Calculations on Ag incorporated on the Cu sublattice in tetragonal Cu2MnGeSe4 (space group I-42m, #121) (1 in 8) with DFT (r2SCAN) yield an average DOS within approximately ±0.4 eV of the Fermi level of 0.120 states/eV per atom, a spin polarization P close to the Fermi level of 15.63 %, a total magnetic moment per cell of 19.9 μ_B and a max. atomic spin moment ms of 4.275 μ_B. With MS-PBEl, we obtain for a neutral Pt vacancy (9-fold site) in ThPtAl (space group P31m) (54-atom cell) an average DOS within approximately ±0.4 eV of the Fermi level of 0.536 states/eV per atom. With DFT (PBEsol), we obtain for a neutral Ta vacancy (next to 8 Mo) in tetragonal TaMo (space group P4mm, #99) (24-atom cell) an average DOS within approximately ±0.4 eV of the Fermi level of 0.830 states/eV per atom. With DFT (PBEsol), we obtain for Hf incorporated on the Zr sublattice (14-fold site) in orthorhombic Zr5Al2Sn (space group Fmmm, #69) (1 in 20) an average DOS within approximately ±0.4 eV of the Fermi level of 1.169 states/eV per atom. Calculations on TaCo2Al (space group Fm-3m) with HSE03 yield an average DOS within approximately ±0.4 eV of the Fermi level of 0.214 states/eV per atom, a spin polarization P close to the Fermi level of 44.95 % and a max. atomic spin moment ms of 1.371 μ_B. When it is measured, the ordered moment is 0.75 μB (for Co). Calculations on Sn incorporated on the In sublattice (site 1 of 2) in tetragonal Sc4NiIn3 (space group P4/mmm, #123) (1 in 12) with DFT (PBEsol) yield an average DOS within approximately ±0.4 eV of the Fermi level of 0.719 states/eV per atom, a spin polarization P close to the Fermi level of 6.95 % and a max. atomic spin moment ms of 0.322 μ_B. With DFT (LDA), we obtain for orthorhombic SrNiZnGe2 (space group F222, #22) an average DOS within approximately ±0.4 eV of the Fermi level of 0.434 states/eV per atom. Calculations on Si incorporated on the Ge sublattice (site 2 of 3) in orthorhombic Sr2Pd3InGe4 (space group C222, #21) (1 in 12) with DFT (LDA) yield an average DOS within approximately ±0.4 eV of the Fermi level of 0.427 states/eV per atom. Calculations on cubic Ti6Rh7Al16 (space group Fm-3m, #225) with SCAN yield an average DOS within approximately ±0.4 eV of the Fermi level of 0.543 states/eV per atom. With SOGGA, we obtain for Sc4RhNi2Zn (space group R-3m) an average DOS within approximately ±0.4 eV of the Fermi level of 0.669 states/eV per atom. Calculations on neutral Cu on the Pt site (site 2 of 3) in orthorhombic Pt5Cu6Zn (space group Immm, #71) (36-atom cell) with DFT (PBEsol) (remark: doubtful: the average over energy may be far from the value at the Fermi level itself, and can even change the other way) yield an average DOS within approximately ±0.4 eV of the Fermi level of 0.587 states/eV per atom. With hybrid DFT (HSE06), we obtain for a neutral N-on-C antisite in Zr2NbCN2 (space group I4/mmm) (30-atom cell) an average DOS within approximately ±0.4 eV of the Fermi level of 0.266 states/eV per atom. With MS-B86bl, we obtain for a neutral Ba interstitial in Ba3Ge2Te6 (space group I4/mmm) (33-atom cell) (remark: doubtful: the average over energy may be far from the value at the Fermi level itself, and can even change the other way) an average DOS within approximately ±0.4 eV of the Fermi level of 0.216 states/eV per atom. With hybrid DFT (HSE06), we obtain for trigonal Nb6SnS8 (space group P-3, #147) an average DOS within approximately ±0.4 eV of the Fermi level of 0.133 states/eV per atom. Calculations on Nb4W5 (space group I4/mmm) with DFT (PBEsol) yield an average DOS within approximately ±0.4 eV of the Fermi level of 0.611 states/eV per atom. With WC, we obtain for monoclinic Cu4Li3 (space group C2/m, #12) an average DOS within approximately ±0.4 eV of the Fermi level of 0.293 states/eV per atom. With SOGGA, we obtain for a neutral Zr vacancy (3-fold site) in trigonal Hf2Zr3N4 (space group P-3m1, #164) (36-atom cell) an average DOS within approximately ±0.4 eV of the Fermi level of 0.451 states/eV per atom. With DFT (LDA), we obtain for tetragonal YAl6 (space group P4/nbm, #125) an average DOS within approximately ±0.4 eV of the Fermi level of 0.292 states/eV per atom. With DFT (PBEsol), we obtain for Sn substituting for Co in D019 MoCo3 (space group P63/mmc) (1 in 18) an average DOS within approximately ±0.4 eV of the Fermi level of 1.006 states/eV per atom, a total magnetic moment per cell of 0.000 μ_B and a max. atomic spin moment ms of 0.000 μ_B. Calculations on rhombohedral Ca2Rh3Zn (space group R-3m, #166) with DFT (PBEsol) yield an average DOS within approximately ±0.4 eV of the Fermi level of 0.880 states/eV per atom. Calculations on trigonal Zr3CoPtNiAl3 (space group P3, #143) with r2SCAN+rVV10 yield an average DOS within approximately ±0.4 eV of the Fermi level of 0.429 states/eV per atom. Calculations on Ti incorporated on the Sc sublattice (8-fold site) in rhombohedral Sc4IrCoNi2 (space group R-3m, #166) (1 in 16) with DFT (PBEsol) yield an average DOS within approximately ±0.4 eV of the Fermi level of 0.654 states/eV per atom. Calculations on Ge incorporated on the Ga sublattice (site 1 of 3) in orthorhombic Sr2Au3CuGa4 (space group C222, #21) (1 in 12) with hybrid DFT (HSE06) yield an average DOS within approximately ±0.4 eV of the Fermi level of 0.359 states/eV per atom. With hybrid DFT (HSE06), we obtain for In incorporated on the Ag sublattice in rhombohedral AgCu6 (space group R-3, #148) (1 in 4) an average DOS within approximately ±0.4 eV of the Fermi level of 0.228 states/eV per atom.